Calculated properties

## La2Pt2H(001) (Amm2, no. 38)
r²SCAN+rVV10 results
surface energy σ: 1.0 J m-2

## SiGe:B (5% Ge, N_B = 10^20.41 cm⁻³, T_growth = 900 °C)
Our DFT code (r²SCAN) results
log₁₀(p/cm⁻³): 20.41
acceptor ionization energy EA: 0.0264 eV

## IrB3S3(010) (Cm, no. 8)
r²SCAN results
valence band maximum below the vacuum level: 5.8 eV

## Hg2CrO4 (P2/c)
r²SCAN+rVV10 results
net magnetic moment μ: 0.0 μB/atom

## ZIF built from Mg nodes and 2-CN linkers containing H in positions 4 and 5
Our DFT code (rVV10) results
elastic modulus under isotropic strain: 3.82 GPa
static relative permittivity: 3.06
ρ: 0.817 g cm⁻³

## ScPS(010) (Cmcm, no. 63)
r²SCAN results
surface energy σ: 0.4 J m-2

## Na-doped SnS (10^19.95 cm⁻³) grown at 500 °C with an anion share of 0.98
Our DFT code (r²SCAN) results
log₁₀(p/cm⁻³): 20.14
acceptor ionization energy EA: 0.00141 eV
decimal logarithm of the compensation charge density in cm⁻³: 14.09
solute supersaturation Δμ: -0.186 eV

## MgS (P63/mmc)
r²SCAN results
ρ: 2.22 g cm⁻³
energy relative to competing phases: 48 meV/atom
E_coh: 3.96 eV atom⁻¹
expt.: MgS (Fm-3m): density = 2.68 g/cm³ (pycnometry), cohesive energy = 4 eV per atom (from formation heats)

## KRh2P2 (I4/mmm, no. 139)
vdW-DF3-opt2 results
heat of formation: -0.7 eV atom⁻¹

## 10-µm-thick zinc-blende GaN drift layer with a doping concentration of 7×10¹⁵ cm⁻³
VASP (mBJ) results
electron drift velocity at breakdown: 0.965 10⁷ cm/s
hole impact ionization threshold energy: 4.04 eV

## stibnite-type BiSbSe3
r²SCAN+rVV10 results
heat of formation: -0.4 eV atom⁻¹

## RaSeS (P21/m, no. 11)
r²SCAN+rVV10 results
net magnetic moment μ: 0.0 μB/atom

## Si: silicon with 2 Al and 1 As added, and 1 Si removed, in charge state +2, structure ebe12a
Our DFT code (PBEsol) results
ΔE vs. initial structure: -0.44 eV

## PbHfF8 (P4/mmm), (001) surface
band alignment in G0W0 (on r²SCAN's bands) results
G₀W₀ ionisation potential (IP): 13.17 eV
G0W0 electron affinity of the most stable surface: 7.53 eV

## HO–Si(μ-O)Si(O)(O)–NH2 dimer subjected to +0.5% strain
VASP (PBE, half hole) results
oxygen 1s binding-energy shift ΔEB: -0.46 eV
Si 2p CLS (right atom): 3.82 eV

## Rb2SF6 (Fm-3m, no. 225)
r²SCAN+rVV10 results
net magnetic moment μ: 0.0 μB/atom

## LiCo2Ge(110) (Fm-3m, no. 225)
PET-MAD, on structures that it relaxed and DFT didn't results
remark: on (110), nearest to Co
Ea(NH3(g) dissociative adsorption, MLIP//MLIP): 0.24 eV
ΔE‡(NH3* dissociation, MLIP//MLIP): 0.79 eV
MLIP transition-state energy for NH3 dissociation on MLIP-relaxed structures: 0.24 eV
E_ads(dissociated NH3, adjacent fragments, MLIP//MLIP): -0.38 eV

## ZrPdGe (Pnma, no. 62)
r²SCAN+rVV10 results
net magnetic moment μ: 0.0 μB/atom

## +0.5% strained Si surface made up of H-Si-Si-F dimers
PBE results
strain and steric energy: 0.13 eV per dimer
IP: 5.48 eV

## β-dilithium sulfate
r²SCAN results
ρ: 2.24 g cm⁻³
energy relative to competing phases: -142 meV/atom
E_coh: 4.54 eV atom⁻¹
expt.: density = 2.22 g/cm³ (monoclinic)

## Nb4VSn2Si (I4/mcm, no. 140), He at an interstitial site (He_{i})
PBEsol results
binding energy of a single interstitial He atom: -2.89 eV
relaxation volume of one He interstitial: 6.5 Å³
Δμ_tot of the cell upon incorporation of a single He atom: 0.00 Bohr magnetons

## α-uranic oxide (P-3m1, no. 164)
HSE06 results
computed lowest direct bandgap: 3.23 eV
expt.: UO3 (P21): band gap = 2.17 eV (experimental value quoted from Idriss)

## PbCdI4 (C2/m, no. 12)
HSE06 results
computed Eg: 2.8 eV

## SiGe:Ga (28% Ge, N_Ga = 10^19.45 cm⁻³, T_growth = 900 °C)
VASP (PBEsol with hybrid band edges) results
remark: in holes, at the solubility limit
log10 of the maximum achievable doping in cm⁻³: 19.92